MoPt2-type Pt₂V by DFT (r2SCAN) → average volume per atom 14 Å³ per atom [lab value: volume 14.39 Å³/atom (diffraction)]
AlH₄Tl (I4̄m2) by MACE-MPA-0 (machine-learned potential) → average volume per atom 15 Å³ per atom
Hf4C3N (Cmmm), +1.5% uniaxial strain along [100] by PET-OMAD-S (machine-learned potential) → average volume per atom 12 Å³ per atom
Bi₂K (Fd3̄m) by PET-OMat-S (machine-learned potential) → average volume per atom 37 Å³ per atom
Al3PAs2 (P3m1), +1% biaxial strain in the (0001) plane by DFT (r2SCAN) → average volume per atom 22 Å³ per atom
Hf₂N₅Ti₃ (R3̄m) by PET-OMat-S (machine-learned potential) → average volume per atom 10 Å³ per atom
HfZrMo4N6 (C2/m) by PW91 → average volume per atom 11 Å³ per atom
AlGaO₃ (Cm) by DFT (r2SCAN) → average volume per atom 10 Å³ per atom
AsCa₂F (R3̄m), at a pressure of 10 GPa by PET-OMat-S (machine-learned potential) → average volume per atom 18 Å³ per atom
O₄TiW (Cmmm), at a pressure of 8 GPa by PET-OMat-S (machine-learned potential) (remark: doubtful: it relaxed to a cell whose proportions differ from the given one's by over 8%) → average volume per atom 11 Å³ per atom
DyFe₄Lu (F4̄3m) by DFT (PBEsol) → average volume per atom 14 Å³ per atom
fcc Fe (Fm-3m) by DFT (PBE) (remark: not the ground state) → average volume per atom 11 Å³ per atom [lab value: volume 11.89 Å³/atom (diffraction)]
AuGaGeTe₄ (Aem2) by DFT (PBE) → average volume per atom 32 Å³ per atom
β-N₄Sn₃ (P6₃/m), +1% uniaxial strain parallel to [0001] by DFT (PBEsol) → average volume per atom 17 Å³ per atom
AlClLiP (R3m) by DFT-LDA → average volume per atom 21 Å³ per atom
Ir₂NbTa (P4/mmm), under biaxial strain of -1.6% in the (001) plane by DFT (r2SCAN) → average volume per atom 16 Å³ per atom
AgGeY (P6̄2m) by PET-MAD-S 1.6 (machine-learned potential) → average volume per atom 21 Å³ per atom
Sc2Hf3C4B (R3m) by MACE-MPA-0 (machine-learned potential) → average volume per atom 13 Å³ per atom
Cd₈S₃Se₅ (R3m) by Stillinger-Weber (force field) → average volume per atom 27 Å³ per atom
STe₂Y₂ (R3̄m) by PBE+D3(BJ) → average volume per atom 29 Å³ per atom
Te (Pm-3m), started as R-3m by DFT-LDA → average volume per atom 31 Å³ per atom [lab value: Te (P3121): volume 33.99 Å³/atom (diffraction)]
Ba₃P (P6₃/mcm), at a pressure of 2 GPa by MACE-MPA-0 (machine-learned potential) → average volume per atom 48 Å³ per atom
O₃SiZn (R3c) by PET-OMat-S (machine-learned potential) → average volume per atom 9 Å³ per atom [lab value: O3SiZn (C2/c): volume 11.05 Å³/atom (diffraction)]
CdLi₂Pb₂Sn (R3m) by DFT (PBE) → average volume per atom 26 Å³ per atom
SSe₅Zn₆ (Cm) by DFT (PBE) → average volume per atom 23 Å³ per atom
Al₆Cu₂Ru (I4/mmm), at a pressure of 1.5 GPa by DFT-LDA → average volume per atom 16 Å³ per atom
CdHgS2 (P3m1) by DFT (PBE) → average volume per atom 26 Å³ per atom
HgSe₄Y₂ (P3m1), at a pressure of 1.5 GPa by DFT (PBE) → average volume per atom 33 Å³ per atom
zinc blende CTa by DFT (PBEsol) → average volume per atom 14 Å³ per atom [lab value: CTa (Fm-3m): volume 11.04 Å³/atom (diffraction)]
GaSeTeTl (R3m) by DFT-LDA → average volume per atom 29 Å³ per atom
TiPtSi2 (Pmn21), +2% biaxial strain in the (001) plane by PET-MAD-S 1.6 (machine-learned potential) → average volume per atom 16 Å³ per atom
B₆Ba (Pm3̄m) by DFT (r2SCAN) → average volume per atom 11 Å³ per atom [lab value: volume 11.11 Å³/atom (diffraction)]